DFT results

When Sn15In2Sr15O32 (Amm2, No. 38) is calculated with HSE06+D3, the average volume per atom is 19.6 Å3/atom.
When BiO2 (C2/c, No. 15) is calculated with HSE, the average volume per atom is 14.9 Å3/atom. Measurements on BiO2 (C2/c) find a volume of 13.98 Å³/atom (diffraction).
When Dy2MgHfO6 (P21/c) is calculated with r²SCAN, the average volume per atom is 12.0 Å3/atom.
We ran GGA-PBEsol on LiBi3O5 (I23) and found that its average volume per atom is 14.7 Å3/atom.
We ran r²SCAN0 on Hf15AcLaSr15O48 (P1, No. 1) and found that its average volume per atom is 13.8 Å3/atom.
When LiAc2AgO4 (P-1) is calculated with r²SCAN, the average volume per atom is 15.5 Å3/atom.
When V11MgLi9Na2SiO36 (P1, No. 1) is calculated with r²SCAN, the average volume per atom is 12.1 Å3/atom.
We ran B3LYP on Pt7IrO15F (P32) and found that its average volume per atom is 10.2 Å3/atom.
When SnOHF (P2_12_12_1, No. 19) is calculated with r²SCAN+rVV10, the average volume per atom is 13.8 Å3/atom.
We ran r²SCAN on MnZr10Sb5 (I422, No. 97) and found that its average volume per atom is 21.8 Å3/atom.
We ran r²SCAN+rVV10 on WSr6O6F6 (R-3, No. 148) and found that its average volume per atom is 15.8 Å3/atom.
We ran HSEsol on RbKNaTlF6 (P21) and found that its average volume per atom is 17.5 Å3/atom.
When AlZr4KC2O2 (P6_3/mmc, No. 194) is calculated with r²SCAN, the average volume per atom is 15.2 Å3/atom.
When BeAg11Mg4 (Pm-3m, No. 221) is calculated with r²SCAN, the average volume per atom is 17.0 Å3/atom.
When MgFe5V6O24 (P-1) is calculated with r²SCAN+U, the average volume per atom is 11.9 Å3/atom.
We ran HSE06+D3 on K2SeS4 (P2_12_12_1, No. 19) and found that its average volume per atom is 26.2 Å3/atom.
When RhPd2Te3 (Pnma, No. 62) is calculated with r²SCAN, the average volume per atom is 21.2 Å3/atom.
We ran r²SCAN+D4 on PtBiTe (P2_1/m, No. 11) and found that its average volume per atom is 26.1 Å3/atom.
When Sn6Fe6Hf (P6/mmm, No. 191) is calculated with r²SCAN, the average volume per atom is 17.0 Å3/atom.
When Tc7Ce4Ge6 (Im-3m, No. 229) is calculated with r²SCAN, the average volume per atom is 17.8 Å3/atom.
When La4Ge4O5N6 (P2_13, No. 198) is calculated with GGA-PBEsol, the average volume per atom is 15.2 Å3/atom.
When Cu2BaO4 (P4/mnc, No. 128) is calculated with r²SCAN, the average volume per atom is 15.8 Å3/atom.
When ScPt5Ge (P4/mmm) is calculated with r²SCAN, the average volume per atom is 16.1 Å3/atom.
We ran r²SCAN+rVV10 on Be3Zn2CdHg2Te8 (P-4, No. 81) and found that its average volume per atom is 27.9 Å3/atom.